{"formula": "monoclinic Ba2BiTaO6", "xc": "SCAN", "formation energy from the elements [eV per atom]": -2.80}
{"formula": "Cu7Al", "sg": "Fm-3m", "xc": "DFT (r2SCAN)", "formation energy from the elements [eV per atom]": -0.09}
{"formula": "Ba2AuO2F", "sg": "R-3m", "xc": "hybrid DFT (HSE06)", "calculated direct band gap [eV]": 3.614}
{"formula": "Ga2Ge3S3Te3", "sg": "R3m", "xc": "hybrid DFT (HSE06)", "D(E) averaged from about 0.4 eV below to about 0.4 eV above E_F [states/eV per atom]": 0.165}
{"formula": "C4H3F2N", "sg": "Pbca", "case": "under an applied pressure of 3 GPa", "xc": "DFT (LDA)", "volume [Å³ per atom]": 8.2, "experiment": "C4H3F2N (Pbca) at ambient pressure: volume 10.40 Å³/atom (120 K, diffraction)"}
{"formula": "VTaFe4", "sg": "F-43m", "xc": "DFT (PBEsol)", "remark": "doubtful", "D(E) averaged from about 0.2 eV below to about 0.2 eV above E_F [states/eV per atom]": 1.432, "spin polarisation of the electronic states near the Fermi level [%]": 0.94, "polycrystalline shear modulus in the Voigt-Reuss-Hill approximation [GPa]": 118.8, "Young's modulus (Voigt–Reuss–Hill average) [GPa]": 299.1, "single-crystal elastic constant C11 [GPa]": 335.7, "single-crystal elastic constant C12 [GPa]": 143.1}
{"formula": "Fe3PdNi12", "sg": "P4/mmm", "xc": "hybrid DFT (HSE06)", "formation energy from the elements [eV per atom]": -0.20}
{"formula": "ZrTiSi4", "sg": "P-1", "case": "+3% shear strain between [100] and [010]", "xc": "DFT (r2SCAN)", "average nearest-neighbor distance ⟨d_NN⟩ [angstrom]": 2.505, "shortest Si–X distance (X in the first shell) [angstrom]": 2.375, "d_max from Si to its first coordination shell [angstrom]": 2.938}
{"formula": "Sc4PdPt2Ga", "sg": "R-3m", "case": "under uniaxial strain of -1.5% in the [0001] direction", "xc": "hybrid DFT (HSE06)", "D(E) averaged from about 0.2 eV below to about 0.2 eV above E_F [states/eV per atom]": 0.463, "E_strain [meV atom⁻¹]": 1.990, "uniaxial stress (tension positive) [GPa]": -2.436}
{"formula": "ICl3", "sg": "P-1", "xc": "r²SCAN+rVV10", "effective mass of electrons [m_e]": 0.75}
{"formula": "Yb3Ag2HgGe3", "sg": "Cm", "xc": "DFT (PBEsol)", "remark": "doubtful: the average over energy may be far from the value at the Fermi level itself, and can even change the other way", "D(E) averaged from about 0.4 eV below to about 0.4 eV above E_F [states/eV per atom]": 4.395}
{"formula": "TiAl2", "sg": "I41/amd", "xc": "DFT (r2SCAN)", "formation energy from the elements [eV per atom]": -0.48}
{"formula": "Al4B3As7", "sg": "R3m", "case": "lattice fixed to that of Ga4B3As7", "xc": "DFT (r2SCAN)", "calculated direct band gap [eV]": 0.783}
{"formula": "Ti3MoCo4", "sg": "R-3m", "xc": "DFT (PBEsol)", "D(E) averaged from about 0.2 eV below to about 0.2 eV above E_F [states/eV per atom]": 1.060, "spin polarisation of the electronic states near the Fermi level [%]": 5.57, "largest atomic spin magnetic moment [μB]": 1.179}
{"formula": "WTa5Al2", "sg": "P-4m2", "xc": "DFT (r2SCAN)", "unit-cell parameter a [angstrom]": 5.138, "lattice constant c [angstrom]": 5.148, "mass per unit volume [g cm⁻³]": 13.96, "average nearest-neighbor distance ⟨d_NN⟩ [angstrom]": 2.640}
{"formula": "FeGaI6", "sg": "Cm", "case": "under an applied pressure of 1 GPa", "xc": "HSE06+D3", "largest atomic spin magnetic moment [μB]": 3.810}
{"formula": "Mn4Ga", "sg": "I4/m", "xc": "N12", "remark": "doubtful: it includes the strain energy of another functional's geometry", "formation energy from the elements [eV per atom]": -0.12}
{"formula": "C2H12B2N2", "sg": "P21/c", "case": "under an applied pressure of 4 GPa", "xc": "HSE06+D3", "volume [Å³ per atom]": 6.1, "experiment": "C2H12B2N2 (P21/c) at ambient pressure: volume 7.55 Å³/atom (100 K, diffraction)"}
{"formula": "YBa2Ag3O6", "sg": "P4/mmm", "xc": "DFT (r2SCAN)", "mass per unit volume [g cm⁻³]": 6.360, "average nearest-neighbor distance ⟨d_NN⟩ [angstrom]": 2.220, "unit-cell parameter a [angstrom]": 4.064, "lattice constant c [angstrom]": 12.38, "mean distance between the Ag site and its first-shell neighbors [angstrom]": 2.040}
{"formula": "UPb", "sg": "Pm-3m", "xc": "SevenNet-l3i5 (machine-learned potential)", "remark": "without LO-TO splitting", "highest phonon wavenumber at q = 0 (without LO–TO splitting) [1/cm]": 94}
{"formula": "Cs2PbCl4", "sg": "C2/m", "xc": "DFT (PBEsol)", "bulk elastic modulus [GPa]": 17}
{"formula": "Zr4N3", "sg": "R3m", "case": "(0001)-plane biaxial strain: -0.8%", "xc": "LAK", "calculated band gap E_g [eV]": 0.00}
{"formula": "TiNi2Si6", "sg": "P-3m1", "case": "(0001)-plane biaxial strain: -2%", "xc": "DFT (r2SCAN)", "volume [Å³ per atom]": 13.7}
{"formula": "Mo3VS8", "sg": "P-6m2", "case": "(0001)-plane biaxial strain: -0.75%", "xc": "PBEsol+DMFT", "long-time d-shell moment in the paramagnet (maximum over sites) [μB]": 0.464, "largest instantaneous d-electron local moment [μB]": 1.810, "quasi-particle mass in units of the bare band mass": 1.412}